{"compound": "TaIrS4", "space_group": "Pmn2_1", "system": "+1.6% biaxial strain in the (001) plane, other dimensions held", "method": "PET-MAD-S 1.6+D3(BJ) (machine-learned potential)", "energy relative to the unstrained cell [meV/atom]": 6.561, "mean in-plane stress, positive in tension [GPa]": 3.311}
{"compound": "NbW3S8", "system": "sheet, +1.2% uniaxial strain along a shortest lattice vector", "method": "PET-MAD-S 1.6 (machine-learned potential)", "energy relative to the unstrained cell [meV/atom]": 1.862, "uniaxial stress, positive in tension [N/m]": 1.494}
{"compound": "CoRuAl2", "space_group": "Fm-3m", "method": "r2SCAN meta-GGA", "volume [Å³/atom]": 12.3}
{"compound": "Ruddlesden-Popper Sr2TiO4", "space_group": "I4/mmm", "system": "-0.75% biaxial strain in the (100) plane", "method": "PET-MAD-S 1.6+D3(BJ) (machine-learned potential)", "lowest optical phonon at the zone centre (negative if imaginary) [cm⁻¹]": 125.6}
{"compound": "Ni21B6Ge2", "space_group": "Fm-3m", "method": "DFT (PBE)", "largest spin moment on one atom [μB]": 0.110}
{"compound": "AgCuAl2S4", "space_group": "I-4", "method": "DFT (PBE)", "elastic constant C13 [GPa]": 60.81, "elastic constant C33 [GPa]": 95.71, "elastic constant C44 [GPa]": 35.54, "Poisson's ratio (Hill average)": 0.331, "longitudinal speed of sound in a polycrystal [km/s]": 5.448, "transverse speed of sound in a polycrystal [km/s]": 2.735}
{"compound": "La2TiCrO7", "space_group": "Cmc2_1", "method": "PBE+U", "largest spin moment on one atom [μB]": 2.060}
{"compound": "B1 InN", "method": "DFT (PBEsol)", "shear modulus (Hill average) [GPa]": 105.8, "Young's modulus (Hill average) [GPa]": 265.8, "elastic constant C11 [GPa]": 291.9, "elastic constant C12 [GPa]": 126.6, "elastic constant C44 [GPa]": 124.8, "Poisson's ratio (Hill average)": 0.256}
{"compound": "Ta2NbN3", "space_group": "P-6m2", "method": "DFT (PBEsol)", "density of states within about 0.2 eV of the Fermi level [states/eV per atom]": 0.055}
{"compound": "GaBN2", "space_group": "P-62m", "system": "at 2 GPa", "method": "rev-vdW-DF2", "mean electron mass [m_e]": 0.35}
{"compound": "Nb4CN3", "space_group": "P-3m1", "system": "-0.8% biaxial strain in the (11-20) plane", "method": "DFT-LDA", "density of states within about 0.2 eV of the Fermi level [states/eV per atom]": 0.299}
{"compound": "ordered FeGa1.5Al1.5", "space_group": "P2/m", "method": "DFT (PBE)", "energy of formation [eV/atom]": -0.28}
{"compound": "MoVB2", "space_group": "I4_1md", "method": "MACE-MPA-0 (machine-learned potential)", "elastic constant C44 [GPa]": 192.3}
{"compound": "LuGa2AlO6", "space_group": "Cm", "method": "PBE+D3(BJ)", "volume [Å³/atom]": 11.7}
{"compound": "ordered W0.5Mo0.5", "space_group": "Cmme", "system": "-1.6% biaxial strain in the (001) plane", "method": "DFT (PBEsol)", "volume [Å³/atom]": 15.2}
{"compound": "Sr2FeWO6", "space_group": "Fm-3m", "method": "r2SCAN meta-GGA", "density of states within about 0.2 eV of the Fermi level [states/eV per atom]": 0.181, "spin polarisation near the Fermi level [%]": -100, "largest spin moment on one atom [μB]": 3.839, "experiment": "Sr2FeWO6 (P21/c): ordered moment 3.86 μB (for Fe, 10 K, neutron powder diffraction)"}
{"compound": "GeSe", "system": "sheet, +4.8% uniaxial strain along a shortest lattice vector", "method": "optB86b-vdW", "remark": "doubtful: the k-points may have missed a band edge, or a crossing of bands", "ionization energy [eV]": 4.76}
{"compound": "In2GaN3", "space_group": "Imm2", "method": "mBJ", "calculated band gap [eV]": 1.09}
{"compound": "2H-CuAlO2", "method": "DFT (PBEsol)", "calculated smallest direct gap [eV]": 2.508}
{"compound": "infinite-layer SrCuO2", "space_group": "P4/mmm", "method": "DFT (PBE)", "volume [Å³/atom]": 13.6}
{"compound": "η-Cu2In", "space_group": "P63/mmc", "method": "DFT (PBE)", "lattice constant a [Å]": 4.481, "lattice constant c [Å]": 5.364, "density [g/cm³]": 8.613, "mean distance to the nearest neighbour [Å]": 2.619, "experiment": "a = 4.29 Å (NiAs type, room-temperature phase)"}
{"compound": "ordered Ti0.8Zr0.2Se2", "space_group": "P-3m1", "method": "PBE+D3(BJ)", "density of states within about 0.4 eV of the Fermi level [states/eV per atom]": 0.314}
{"compound": "AgO2", "space_group": "Cmcm", "method": "PBE+D3(BJ)", "volume [Å³/atom]": 12.0}
{"compound": "MgInAlO4", "space_group": "R3m", "system": "at 3 GPa", "method": "mBJ", "calculated smallest direct gap [eV]": 4.949}
{"compound": "In3GaNAs3", "space_group": "Pm", "method": "PET-OMAD-S (machine-learned potential)", "shear modulus (Hill average) [GPa]": 30.09, "Young's modulus (Hill average) [GPa]": 78.48, "Poisson's ratio (Hill average)": 0.304, "Vickers hardness (empirical estimate) [GPa]": 4.543, "longitudinal speed of sound in a polycrystal [km/s]": 4.277, "transverse speed of sound in a polycrystal [km/s]": 2.269}
{"compound": "MoS2", "system": "sheet, +0.8% uniaxial strain in its plane, at right angles to a shortest lattice vector", "method": "DFT (PBEsol)", "electron affinity [eV]": 4.18}
{"compound": "Hf2W", "space_group": "Fmmm", "method": "MACE-MPA-0 (machine-learned potential)", "remark": "without LO-TO splitting", "top optical phonon [cm-1]": 134}
{"compound": "Pt3Al", "space_group": "Pm-3m", "method": "DFT (PBE)", "volume [Å³/atom]": 15.0}
{"compound": "rock-salt ScS", "method": "DFT (PBE)", "remark": "without LO-TO splitting", "top optical phonon [cm-1]": 304}
{"compound": "Mn2NiGaN", "space_group": "P4/mmm", "system": "+3.6% shear strain between [001] and [100]", "method": "DFT-LDA", "density of states within about 0.2 eV of the Fermi level [states/eV per atom]": 0.582, "spin polarisation near the Fermi level [%]": -6.13, "largest spin moment on one atom [μB]": 1.401, "energy relative to the unstrained cell [meV/atom]": 3.115, "shear stress [GPa]": 2.777}
{"compound": "LaLi2In", "space_group": "Fm-3m", "system": "at 0.5 GPa", "method": "DFT (PBE)", "calculated band gap [eV]": 0.00}
{"compound": "GeSi2O6", "space_group": "C222", "system": "+1% uniaxial strain along [100]", "method": "PET-OMat-S+D3(BJ) (machine-learned potential)", "energy relative to the unstrained cell [meV/atom]": 0.525, "uniaxial stress, positive in tension [GPa]": 1.154}